formula  space group  case  theory  result  lab value
rhombohedral ordered Hg0.5Cd0.5Te(11-20) surface  R3m  -  r²SCAN+rVV10  valence band maximum below the vacuum level 5.26 eV  -
orthorhombic barium protactinium tantalum oxide BaPaTaO6  Pna2_1  -  DFT (r2SCAN)  formation energy -3.51 eV/atom  -
monoclinic ordered HfGe0.5Si0.5O4  C2/m  -  DFT (r2SCAN)  bulk modulus B 228 GPa  -
monoclinic SrHfSiO5  C2/c  -  DFT (r2SCAN)  formation energy -3.48 eV/atom  -
orthorhombic samarium gold silicide SmAu4Si2(130) surface  Cmmm  -  DFT (r2SCAN)  electron work function 4.36 eV  -
Au2SiO3  C2/c  -  the study of doping limits (r²SCAN, against HSE06's band edges)  E_pin(p-type) − E_VBM -1.11 eV; n-type pinning energy below the CBM 1.74 eV  -
tetragonal platinum sulfide PtS  P4_2/m  -  DFT (r2SCAN)  volume per atom 17.2 Å^3/atom  PtS (P42/mmc): volume = 18.36 Å³/atom (diffraction)
monoclinic Ba4Y2Au2ThO8  C2/m  -  DFT (r2SCAN)  formation energy -2.96 eV/atom  -
trigonal Ba2RhPd intermetallic  P-3m1  -  r²SCAN, harmonic  min. optical phonon freq. at Γ (DFT-r2SCAN, neg. if imag.) -30 cm-1; r2SCAN frequency of the highest-lying Γ phonon before the LO-TO correction 161 cm-1; lowest cell-doubling phonon frequency (r2SCAN, negative if imaginary) -18 cm-1; max. imag. phonon freq. (r2SCAN, listed as negative, 0 if none) -30 cm-1; highest r2SCAN phonon frequency 162 cm-1  -
Pd11S2  P-4m2  -  r²SCAN, with faces that a learned potential relaxed and DFT didn't  E_form of a 5 nm particle from MLFF-relaxed slabs not re-relaxed in DFT 0.079 eV/atom  -
SnP3  R-3m  -  r²SCAN+rVV10  volume per atom 20.9 Å^3/atom  volume = 20.65 Å³/atom (diffraction)
D03 TaW3(331) surface  -  -  r²SCAN+rVV10  surface energy γ 4.03 J m⁻²  -
trigonal Hf3TaWSi3N(10-12) surface  P-31m  -  DFT (r2SCAN)  surface energy γ 2.46 J m⁻²  -
monoclinic rubidium indium telluride RbInTe2  C2/c  -  r²SCAN+rVV10  shear modulus 5 GPa; tensile modulus 14 GPa  -
orthorhombic platinum germanide Pt11Ge6(021) surface  C222  -  DFT (r2SCAN)  electron work function 5.02 eV  -
LiSn2Te3  R-3m  -  r²SCAN+rVV10  volume per atom 29.7 Å^3/atom  -
cubic scandium vanadium carbide Sc6V21C26  Fm-3m  point defect H_i  DFT (r2SCAN)  E_bind (single H interstitial) 1.09 eV; effective volume of one added hydrogen atom 0.5 Å3; net spin moment change of the simulation cell after inserting one hydrogen atom 0.00 Bohr magnetons  -
orthorhombic YScMg14 intermetallic  Amm2  -  DFT (r2SCAN)  shear modulus 22 GPa; tensile modulus 57 GPa  -
claudetite (As2O3)  P21/c  -  r²SCAN+D4  net magnetic moment μ 0.00 μB per atom  -
anti-Ruddlesden-Popper Sr4Sb2O  I4/mmm  -  hybrid DFT (HSE06)  calculated VBM–CBM gap 1.54 eV  -
triclinic CdIn30TcSe40S8  P1  -  r²SCAN+rVV10  max. atomic moment 2.01 Bohr magnetons; saturation magnetization 0.00 T; FM stabilisation energy against the most favourable competing order -1 meV per magnetic atom  -
orthorhombic scandium iron silicide ScFe4Si2  Pnnm  -  DFT (r2SCAN)  net magnetic moment μ 0.00 μB per atom  -
orthorhombic BaLaSiO3N  P2_12_12_1  -  DFT (r2SCAN)  volume per atom 14.8 Å^3/atom  -
orthorhombic molybdenum phosphide Mo2P  Pnnm  -  DFT (r2SCAN)  ρ 8.56 g/cc; ΔE vs. competing phases 60 meV/atom; crystal binding energy relative to isolated atoms 5.30 eV/atom; DOS at the Fermi level 0.50 per eV per atom  -
monoclinic Cs2ThCl4F2  C2/m  -  DD-r²SCANH with spin-orbit coupling  DD-r²SCANH direct–fundamental gap difference Eg,dir − Eg 0.05 eV  -
monoclinic potassium niobium selenide KNbSe2  P2_1/m  -  r²SCAN+rVV10  shear modulus 34 GPa; tensile modulus 86 GPa  -
ScTi3Ni3Pt9  C2/m  -  DFT (r2SCAN)  formation energy -0.88 eV/atom  -
monoclinic Ag2HgSnSeS3  Cm  -  r²SCAN+rVV10  formation energy -0.28 eV/atom  -
tetragonal cobalt manganese iron sulfide Co2MnFeS4  I-4  -  DFT (r2SCAN)  max. atomic moment 4.03 Bohr magnetons; saturation magnetization 0.08 T; FM stabilisation energy against the most favourable competing order -244 meV per magnetic atom  -
hexagonal Rh3InBi2 intermetallic  P6/mmm  -  r²SCAN+rVV10  volume per atom 20.6 Å^3/atom  -
orthorhombic Y2HfRu intermetallic  Pnma  -  SCAN  volume per atom 24.6 Å^3/atom  -
monoclinic Cu3Be2B3Te8  Pc  -  r²SCAN+rVV10  ρ 6.03 g/cc; ΔE vs. competing phases 116 meV/atom; crystal binding energy relative to isolated atoms 3.70 eV/atom  -